magnesium metasilicate orthopyroxene / DFT-PBEsol / lowest optical phonon at the zone centre (negative if imaginary) 81.11 cm⁻¹ / mean electronic relative permittivity 2.922 / long-wavelength refractive index (mean over directions) 1.710; vs measured: electronic permittivity 2.76 (along a, 60 K, polarised infrared reflectance), refractive index 1.659 (enstatite, at 589 nm, mean index)
PbFe2ZrO6 in #155 / SevenNet-0 (machine-learned potential) / lowest optical phonon at the zone centre (negative if imaginary) -239.4 cm⁻¹
KInMo2O8 in #164 / PET-MAD-S 1.6 (machine-learned potential) / lowest optical phonon at the zone centre (negative if imaginary) 26.36 cm⁻¹
Cu2AgSb in #123 / DFT-PBEsol / lowest optical phonon at the zone centre (negative if imaginary) 60.28 cm⁻¹
VFe2Ni3 in #123 / MACE-MPA-0 (machine-learned potential) / lowest optical phonon at the zone centre (negative if imaginary) 103.7 cm⁻¹
ordered SnTe0.25S1.75 in #156, +1.5% biaxial strain in the (0001) plane / r2SCAN+D3(BJ) / lowest optical phonon at the zone centre (negative if imaginary) 69.08 cm⁻¹
Ba2Mg6PbSi2 in #8 / SevenNet-l3i5 (machine-learned potential) / lowest optical phonon at the zone centre (negative if imaginary) 41.40 cm⁻¹
ordered BaS0.25Se0.75 in #166 / DFT-PBEsol / lowest optical phonon at the zone centre (negative if imaginary) 49.28 cm⁻¹
Fe2AsTe in #194 / DFT-PBEsol / lowest optical phonon at the zone centre (negative if imaginary) 82.39 cm⁻¹
ordered Si0.5Ge0.5 in #187, -0.75% biaxial strain in the (10-10) plane / Tersoff (force field) / lowest optical phonon at the zone centre (negative if imaginary) 83.71 cm⁻¹
In2GaPBi2 in I-4m2 / MACE-MPA-0 (machine-learned potential) / lowest optical phonon at the zone centre (negative if imaginary) 39.68 cm⁻¹
Ti6CO2 in P-31m / DFT-PBEsol / lowest optical phonon at the zone centre (negative if imaginary) 167.9 cm⁻¹
Na2Nb2Se3S in #156 / DFT-r2SCAN / lowest optical phonon at the zone centre (negative if imaginary) 45.15 cm⁻¹
Hg2SiS4 in #121 / SG4 / lowest optical phonon at the zone centre (negative if imaginary) 30.73 cm⁻¹
TiNb3C4 in #25 / PET-OMat-S (machine-learned potential) / lowest optical phonon at the zone centre (negative if imaginary) -79.64 cm⁻¹
MgHg3SSe3 in P3m1 / DFT-PBEsol / lowest optical phonon at the zone centre (negative if imaginary) 17.77 cm⁻¹
LiScNiSi in #216 / B3LYP / lowest optical phonon at the zone centre (negative if imaginary) 194.9 cm⁻¹
BaCdBiBr in P4/nmm / DFT-PBEsol / lowest optical phonon at the zone centre (negative if imaginary) 27.01 cm⁻¹
Co2Pt3Ni3 in #8 / EAM (force field) / lowest optical phonon at the zone centre (negative if imaginary) 59.71 cm⁻¹
KCaTi2O6 in #123 / SevenNet-0 (machine-learned potential) / lowest optical phonon at the zone centre (negative if imaginary) -142.3 cm⁻¹
CmPt2 in #227, at 12 GPa / DFT-r2SCAN / lowest optical phonon at the zone centre (negative if imaginary) 46.29 cm⁻¹
MgCdHg2Te4 in I-4m2 / MACE-MPA-0 (machine-learned potential) / lowest optical phonon at the zone centre (negative if imaginary) 22.79 cm⁻¹
MgIrLi2 in #123 / optB86b-vdW / lowest optical phonon at the zone centre (negative if imaginary) 163.6 cm⁻¹
In2B2N3As in #160 / PET-OMAD-S (machine-learned potential) / lowest optical phonon at the zone centre (negative if imaginary) -178.0 cm⁻¹
ScInGa2S6 in #44 / DFT-PBEsol / lowest optical phonon at the zone centre (negative if imaginary) -149.6 cm⁻¹
C6H5N3OS in #4 / PET-MAD-S 1.6+D3(BJ) (machine-learned potential) / lowest optical phonon at the zone centre (negative if imaginary) 41.07 cm⁻¹
Mg2ZnBN3 in #194 / DFT-PBEsol / lowest optical phonon at the zone centre (negative if imaginary) 26.95 cm⁻¹
Cu4Ag3In3Sn2 in #160 / PET-OMat-S (machine-learned potential) / lowest optical phonon at the zone centre (negative if imaginary) 23.95 cm⁻¹
Al6TeSe2S3 in #156 / MACE-MPA-0+D3(BJ) (machine-learned potential) / lowest optical phonon at the zone centre (negative if imaginary) 19.68 cm⁻¹
Rb4CdZnSn2 in C2/m / MACE-MPA-0 (machine-learned potential) / lowest optical phonon at the zone centre (negative if imaginary) 37.05 cm⁻¹
MoRuCo in #11 / MACE-MPA-0 (machine-learned potential) / lowest optical phonon at the zone centre (negative if imaginary) 109.3 cm⁻¹
GdNi4Ga2Al in #166 / SevenNet-0 (machine-learned potential) / lowest optical phonon at the zone centre (negative if imaginary) 71.23 cm⁻¹